Simulation summary

Compound  Space group  Case  Functional  Remark  Result  experiment
MgTiF₆  P3̄1c, trigonal  -  PET-MAD-S 1.6 (machine-learned potential)  -  bulk elastic modulus 35 GPa  -
Zr2Pt3  Cmcm  -  r²SCAN  -  volume per atom 18 Å³ per atom  -
Cu₂ZnSiS₂Te₂  C2, monoclinic  -  r²SCAN  -  calculated minimum direct band gap 1.116 eV  -
Pb₂LaTaO₆  C2/m, monoclinic  -  HSE06  -  average distance from the Pb site to its 5 nearest neighbors 2.594 Å  -
Sb₂Se₂Te  R3m, rhombohedral  -  HSE06+D3  -  calculated minimum direct band gap 0.648 eV  -
SrCoCu₄  P6̄m2, hexagonal  -  GAM  -  volume per atom 17 Å³ per atom  -
AuScSe₂  P3m1, trigonal  -  r²SCAN  -  formation enthalpy -1.1 eV/atom  -
LiLaTi₂O₆  Amm2, orthorhombic  -  SevenNet-0 (machine-learned potential)  without LO-TO splitting  highest Γ-point phonon frequency 739 cm⁻¹  -
hexagonal β-CuCNS  -  +1.12% shear strain between [0001] and [11-20]  r²SCAN  -  m_e* 0.76 m₀  -
CuIrCoSn  F4̄3m, cubic  -  RPA@PBEsol  doubtful: it includes the strain energy of another functional's geometry  formation enthalpy 0.0 eV/atom  -
Ca₄Ni₄AlCd  Pmmm, orthorhombic  on the lattice of Ca4Pt4AlCd  AM05  doubtful  near-Fermi-level density of states (DOS, window half-width ≈ 0.2 eV) 0.544 states/eV per atom  -
Cd₃PbTe₄  Pm3̄m, cubic  -  rSCAN  -  near-Fermi-level density of states (DOS, window half-width ≈ 0.2 eV) 0.218 states/eV per atom  -
Pb3MgSe4  I4/mmm  -  GW (G₀W₀@r2SCAN)  -  calculated band gap 1.0 eV  -
In₂PbF₄  I4/mmm, tetragonal  -  LDA  -  formation enthalpy -2.1 eV/atom  -
montroydite (HgO)  -  -  LDA  doubtful: it relaxed to a cell whose proportions differ from the given one's by over 8%  harmonic average of the effective mass of holes over crystal directions 0.653 m₀  -
RuAg₃Co₂  P3m1, trigonal  -  PET-OMat-S (machine-learned potential)  -  C44 27.94 GPa; ν_VRH 0.350; speed of sound (longitudinal, polycrystalline) 4.407 km s⁻¹; shear sound speed (polycrystalline) 2.118 km s⁻¹; Debye characteristic temperature from elastic data 288.7 K  -
Cd₄SSe₂Te  P4/mmm, tetragonal  at 1.5 GPa  r²SCAN  -  (V − V_0)/V_0 -2.162 %  -
B₂Al₅As₄Sb₃  R3m, rhombohedral  -  r²SCAN  -  volume per atom 23 Å³ per atom  -
Ag₂GeS₃  Cmc2₁, orthorhombic  -  PBEsol  -  calculated band gap 0.4 eV  band gap 2.04 eV (powder, UV-vis diffuse reflectance)
V₃Rh₂  C2/c, monoclinic  -  MACE-MPA-0 (machine-learned potential)  -  formation enthalpy -0.2 eV/atom  -
SrAu3Ga  I4mm  -  PBEsol+SOC  -  near-Fermi-level density of states (DOS, window half-width ≈ 0.2 eV) 0.434 states/eV per atom  -
Cs₃MoO₃H₃  R3, rhombohedral  +2% uniaxial strain along [1-100]  HSE06+BSE  -  E_B of the lowest-lying direct exciton 1.790 eV; lowest bright exciton energy 2.760 eV  -
LuVBiO  Pmma, orthorhombic  -  WC  -  maximum local spin moment 2.538 Bohr magnetons  -
Hf₃TaP₄  P3m1, trigonal  -  LDA  -  near-Fermi-level density of states (DOS, window half-width ≈ 0.2 eV) 0.321 states/eV per atom  -